r2SCAN meta-GGA gives orthorhombic perovskite silver niobium oxide (No. 57) a volume per atom of 12.2 Å³/atom. As measured, AgNbO3 (Pbcm) has a volume of 12.15 Å³/atom (292 K, diffraction).
r²SCAN+U gives Mn$_{8}$Sb$_{16}$O$_{33}$ (No. 1) a volume per atom of 16.0 Å³/atom.